Calculations on TiSnS3Se [Pm] (at 2 GPa) with rVV10 yield a cell length a of 5.574 angstrom, a lattice constant b of 3.591 angstrom, a c-axis lattice parameter of 6.459 angstrom, a theoretical density of 4.390 g/cm^3, a nearest-neighbor distance averaged over all atoms of 2.513 angstrom and a shortest center-to-vertex distance in the Ti coordination polyhedron of 2.454 angstrom.
Calculations on Cs2AgAuTiS4 [C222] with r²SCAN yield a cell length a of 5.942 angstrom, a lattice constant b of 13.90 angstrom, a c-axis lattice parameter of 6.075 angstrom, a theoretical density of 4.941 g/cm^3, a nearest-neighbor distance averaged over all atoms of 2.623 angstrom and a shortest center-to-vertex distance in the Ag coordination polyhedron of 2.565 angstrom.
Calculations on Sc4PAsBi2 [P2/m] (at 1 GPa) with r²SCAN yield a cell length a of 6.863 angstrom, a lattice constant b of 3.958 angstrom, a c-axis lattice parameter of 7.094 angstrom, a theoretical density of 6.405 g/cm^3, a nearest-neighbor distance averaged over all atoms of 2.768 angstrom and a shortest center-to-vertex distance in the Sc coordination polyhedron of 2.694 angstrom.
With HSE06+D3, we obtain for BSeCl [Amm2] (-1% uniaxial strain along [010]) a cell length a of 3.203 angstrom, a lattice constant b of 7.490 angstrom, a c-axis lattice parameter of 6.516 angstrom, a theoretical density of 2.661 g/cm^3, a nearest-neighbor distance averaged over all atoms of 1.799 angstrom and a shortest center-to-vertex distance in the Se coordination polyhedron of 1.960 angstrom.
Calculations on In2Al2P3As [R3m] with r²SCAN yield a cell length a of 4.051 angstrom, a c-axis lattice parameter of 39.90 angstrom, a theoretical density of 3.966 g/cm^3, a nearest-neighbor distance averaged over all atoms of 2.444 angstrom, a shortest center-to-vertex distance in the In coordination polyhedron of 2.518 angstrom and a longest In–X distance (X = first-shell neighbor) of 2.563 angstrom.
Calculations on ZnGeO3 [Amm2] with r²SCAN yield a cell length a of 3.005 angstrom, a lattice constant b of 5.567 angstrom, a c-axis lattice parameter of 8.483 angstrom, a theoretical density of 4.354 g/cm^3, a nearest-neighbor distance averaged over all atoms of 1.797 angstrom and a shortest center-to-vertex distance in the Ge coordination polyhedron of 1.722 angstrom.
With r²SCAN, we obtain for magnesite (MgCO3) [R-3c] a cell length a of 4.634 angstrom, a c-axis lattice parameter of 14.89 angstrom, a theoretical density of 3.033 g/cm^3, a nearest-neighbor distance averaged over all atoms of 1.450 angstrom, a shortest center-to-vertex distance in the Mg coordination polyhedron of 2.094 angstrom and a longest Mg–X distance (X = first-shell neighbor) of 2.094 angstrom. In experiments on it, a = 4.632, c = 15.01 Å (magnesite) and the density is 3 g/cm³ (magnesite, specific gravity).
Calculations on CoPtCu10 [C2/m] (at 1.5 GPa) with r²SCAN yield a cell length a of 7.301 angstrom, a lattice constant b of 7.220 angstrom, a c-axis lattice parameter of 5.657 angstrom, a theoretical density of 10.46 g/cm^3, a nearest-neighbor distance averaged over all atoms of 2.515 angstrom and a shortest center-to-vertex distance in the Pt coordination polyhedron of 2.567 angstrom.
With HSE06, we obtain for Cu3Ga3SiSe8 [P-4] a cell length a of 5.656 angstrom, a c-axis lattice parameter of 10.68 angstrom, a theoretical density of 5.152 g/cm^3 and a nearest-neighbor distance averaged over all atoms of 2.383 angstrom.
Calculations on AgHg2GaTe4 [I-42m] (+2.4% biaxial strain in the (001) plane) with r²SCAN yield a cell length a of 6.618 angstrom, a c-axis lattice parameter of 12.23 angstrom, a theoretical density of 6.750 g/cm^3, a nearest-neighbor distance averaged over all atoms of 2.726 angstrom, a shortest center-to-vertex distance in the Te coordination polyhedron of 2.654 angstrom and a longest Te–X distance (X = first-shell neighbor) of 2.853 angstrom.
Calculations on InAl3AsSb3 [Cm] (at 1 GPa) with HSE06 yield a cell length a of 14.29 angstrom, a lattice constant b of 4.314 angstrom, a c-axis lattice parameter of 7.484 angstrom, a theoretical density of 4.650 g/cm^3, a nearest-neighbor distance averaged over all atoms of 2.584 angstrom and a shortest center-to-vertex distance in the As coordination polyhedron of 2.470 angstrom.
With r²SCAN, we obtain for Na2ZnO2 [I4/mmm] a cell length a of 3.359 angstrom, a c-axis lattice parameter of 12.49 angstrom, a theoretical density of 3.379 g/cm^3 and a nearest-neighbor distance averaged over all atoms of 1.982 angstrom.
Calculations on K2PbHgCl6 [R3] with r²SCAN yield a cell length a of 7.533 angstrom, a c-axis lattice parameter of 18.78 angstrom, a theoretical density of 3.771 g/cm^3, a nearest-neighbor distance averaged over all atoms of 2.789 angstrom and an average distance between K and its 6 nearest neighbours of 3.198 angstrom.
With PBEsol, we obtain for BaSrZnAs2 [Cmc21] a cell length a of 4.377 angstrom, a lattice constant b of 16.90 angstrom, a c-axis lattice parameter of 7.517 angstrom, a theoretical density of 5.258 g/cm^3 and a nearest-neighbor distance averaged over all atoms of 2.804 angstrom.
With HSE06, we obtain for Mg2STe [P3m1] (-1% uniaxial strain along [0001]) a cell length a of 4.302 angstrom, a c-axis lattice parameter of 13.84 angstrom, a theoretical density of 3.119 g/cm^3, a nearest-neighbor distance averaged over all atoms of 2.553 angstrom, a shortest center-to-vertex distance in the Mg coordination polyhedron of 2.422 angstrom and a longest Mg–X distance (X = first-shell neighbor) of 2.794 angstrom.
With r²SCAN, we obtain for Na2Fe2OSe2 [I4/mmm] a cell length a of 4.081 angstrom, a c-axis lattice parameter of 14.65 angstrom, a theoretical density of 4.513 g/cm^3 and a nearest-neighbor distance averaged over all atoms of 2.373 angstrom. In the lab, it shows a = 4.107, c = 14.641 Å (300 K, powder X-ray diffraction).
Calculations on BaSrCu3O5 [Amm2] with r²SCAN yield a cell length a of 3.667 angstrom, a lattice constant b of 3.959 angstrom, a c-axis lattice parameter of 19.40 angstrom, a theoretical density of 5.844 g/cm^3, a nearest-neighbor distance averaged over all atoms of 2.055 angstrom and a shortest center-to-vertex distance in the O coordination polyhedron of 1.858 angstrom.
Calculations on Ca3V2O8 [C2/m] with HSE06 yield a cell length a of 9.981 angstrom, a lattice constant b of 5.516 angstrom, a c-axis lattice parameter of 6.766 angstrom, a theoretical density of 3.413 g/cm^3, a nearest-neighbor distance averaged over all atoms of 1.830 angstrom and an angle between the a and c axes of the conventional cell of 113.9 deg. In the lab, Ca3V2O8 (II, trigonal, R3c) shows a density of 3.172 g/cm³.
Calculations on CsC2O2 [C2/m] (+2.4% uniaxial strain along [010]) with r²SCAN yield a cell length a of 11.13 angstrom, a lattice constant b of 7.187 angstrom, a c-axis lattice parameter of 4.724 angstrom, a theoretical density of 3.324 g/cm^3, a nearest-neighbor distance averaged over all atoms of 1.613 angstrom and a shortest center-to-vertex distance in the Cs coordination polyhedron of 3.059 angstrom. Experimentally, CsC2O2 (C2/m) has a = 11.177, b = 7.045, c = 4.742 Å (295 K, X-ray powder diffraction, on the paper's own axes).
Calculations on BeZnSeTe [Pmm2] (+1.2% uniaxial strain along [001]) with r²SCAN yield a cell length a of 3.963 angstrom, a lattice constant b of 3.994 angstrom, a c-axis lattice parameter of 5.753 angstrom, a theoretical density of 5.124 g/cm^3, a nearest-neighbor distance averaged over all atoms of 2.388 angstrom and a shortest center-to-vertex distance in the Te coordination polyhedron of 2.446 angstrom.
With r²SCAN, we obtain for Nb3Rh [Fm-3m] a cell length a of 6.443 angstrom, a theoretical density of 9.478 g/cm^3 and a nearest-neighbor distance averaged over all atoms of 2.790 angstrom.
Calculations on Ti2Mo2Se5Te3 [P3m1] (+1% biaxial strain in the (0001) plane) with r²SCAN+rVV10 yield a cell length a of 3.513 angstrom, a c-axis lattice parameter of 26.63 angstrom, a theoretical density of 6.215 g/cm^3, a nearest-neighbor distance averaged over all atoms of 2.604 angstrom, a shortest center-to-vertex distance in the Mo coordination polyhedron of 2.564 angstrom and a longest Mo–X distance (X = first-shell neighbor) of 2.727 angstrom.
Calculations on Ba2TaO4 [I4/mmm] (at 2 GPa) with r²SCAN yield a cell length a of 4.067 angstrom, a c-axis lattice parameter of 13.34 angstrom, a theoretical density of 7.819 g/cm^3 and a nearest-neighbor distance averaged over all atoms of 2.206 angstrom.
Calculations on Lu2RuNi3 [R-3m] with r²SCAN yield a cell length a of 4.958 angstrom, a c-axis lattice parameter of 12.68 angstrom, a theoretical density of 11.57 g/cm^3, a nearest-neighbor distance averaged over all atoms of 2.636 angstrom, a shortest center-to-vertex distance in the Ru coordination polyhedron of 2.552 angstrom and a longest Ru–X distance (X = first-shell neighbor) of 2.552 angstrom.